{"formula": "Bi2InGaO6", "sg": "P-6m2", "case": "at 1.5 GPa", "xc": "PET-OMat-S (machine-learned potential)", "V/N [Å^3/atom]": 14.7}
{"formula": "KYS2", "sg": "#166", "xc": "RPBE", "V/N [Å^3/atom]": 27.3, "experiment": "volume 25.54 Å³/atom (293 K, diffraction)"}